cubic indium(III) arsenide (space group F4̄3m) by DFT-PBEsol => Hill shear modulus 26.54 GPa, modulus of elasticity (Hill average) 68.68 GPa, second-order elastic constant C11 78.54 GPa, second-order elastic constant C12 44.09 GPa, second-order elastic constant C44 35.46 GPa, ν_VRH 0.294; vs measured: shear modulus = 29.5 GPa (isotropic average of measured elastic constants), Young's modulus = 76 GPa (polycrystal), C11 = 83 GPa (zincblende, 298 K), C12 = 45.26 GPa (zinc blende, 300 K), C44 = 39.5 GPa (zincblende), Poisson's ratio = 0.282 (isotropic average of measured elastic constants)
NbTi₃O₈ (space group Cm) by DFT-PBEsol => mean distance between the Ti site and its first-shell neighbors 1.966 Å
LiAgCO3 (space group P1), P1 order with 67% unlike pairs by MACE-MPA-0 (machine-learned potential) (remark: doubtful: it relaxed to a cell whose proportions differ from the given one's by over 8%) => volume 13.4 Å³/atom
InAlAsBi (space group Pmm2), lattice fixed to that of InAlAsSb by DFT-PBE (remark: without LO-TO splitting) => highest Γ-point phonon frequency 312 cm-1
zinc-blende silicon carbide by AM05 => E − E(R3m) 0.24 meV per atom
C54 titanium disilicide (space group Fddd) by DFT-PBEsol => lattice parameter along the a axis 4.768 Å, unit cell dimension b 8.192 Å, unit-cell edge length c 8.508 Å, density ρ 4.159 g/cm^3, average nearest-neighbour interatomic distance 2.526 Å, shortest Ti–neighbor distance in the first coordination shell 2.539 Å; vs measured: a = 4.8, b = 8.268, c = 8.552 Å (diffraction, on the paper's own axes), density = 4.043 g/cm³
Hf2TiN3 (space group Immm), -1.5% biaxial strain in the (010) plane by DFT-PBEsol => d_max from Ti to its first coordination shell 2.220 Å, perpendicular strain ε_⊥ along the (010) normal 0.607 %
1T-tin(IV) selenide (space group P3̄m1), +3.6% [11̄00]/[0001] shear strain by GW (G0W0@PBE) => calculated E_g 1.12 eV; vs measured: unstrained SnSe2 (CdI2 type (C6), P-3m1): band gap = 1.0 eV (indirect)
Pb₂ZrTiO₆ (PZT 50/50) (space group I4mm), uniaxial [100] strain of +2%, laterally clamped by DFT-PBE => calculated E_g 2.30 eV
ordered AgCl₀.₆I₀.₄ (space group Immm), biaxial ε_∥ = +1%, (001) plane by PET-OMat-S (machine-learned potential) => strain energy 0.565 meV per atom, half-trace of the in-plane stress tensor (compression negative) 0.368 GPa
ScGe₂SbS₅, isolated sheet by LAK => calculated E_g 1.15 eV
L12 NiPt₃ by DFT-PBEsol => enthalpy of formation -0.06 eV per atom
NaTaN₂ (space group R3̄m), biaxial ε_∥ = +4.5%, (0001) plane by DFT-PBEsol => lattice parameter along the a axis 3.251 Å, unit-cell edge length c 16.63 Å, density ρ 7.592 g/cm^3, average nearest-neighbour interatomic distance 2.247 Å, shortest Ta–neighbor distance in the first coordination shell 2.145 Å, d_max from Ta to its first coordination shell 2.145 Å; vs measured: unstrained NaTaN2 (R-3m): a = 3.13, c = 17.013 Å (293 K, powder X-ray diffraction)
TaW₂Mo (space group P2/m) by SevenNet-0 (machine-learned potential) => compression modulus 262 GPa
Ti₂AlC MAX phase (space group P6₃/mmc) by DFT (LDA) => DOS within ~0.2 eV of E_F 0.346 states/eV per atom
TaNbCo6 (space group P4/mmm), +1.6% biaxial strain in the (001) plane by DFT-PBEsol => lattice parameter along the a axis 5.163 Å, unit-cell edge length c 3.540 Å, density ρ 11.04 g/cm^3, average nearest-neighbour interatomic distance 2.541 Å, shortest Nb–neighbor distance in the first coordination shell 2.539 Å, d_max from Nb to its first coordination shell 2.582 Å
In₃P₂As (space group Pmn2₁) by DFT-r2SCAN => volume 26.6 Å³/atom
SrEr₂Fe₂O₇ (space group I4/mmm) by PBE+U => lattice parameter along the a axis 3.876 Å, unit-cell edge length c 19.75 Å
rock-salt titanium mononitride by optB88-vdW => volume 9.6 Å³/atom; vs measured: volume = 9.49 Å³/atom (diffraction)
alpha-calcium fluoride, uniaxial [001] strain of +1%, laterally clamped by MACE-MPA-0 (machine-learned potential) => strain energy 0.604 meV per atom, uniaxial stress (+ tensile, − compressive) 1.362 GPa
CaAl2HfO6 (space group Imm2) by HSE06@PBE => calculated direct gap E_g,dir 6.052 eV
InBP₂ (space group P4̄m2) by PET-OMAD-S (machine-learned potential) => second-order elastic constant C44 76.87 GPa
MgSnO₂ (space group R3̄m), lattice fixed to that of MgZnO₂ by DFT-PBE => DOS within ~0.2 eV of E_F 0.148 states/eV per atom
Mo₃IrO₈ (space group R3̄), biaxial ε_∥ = -1.6%, (0001) plane by DFT (LDA) => net magnetization 0.25 μB per atom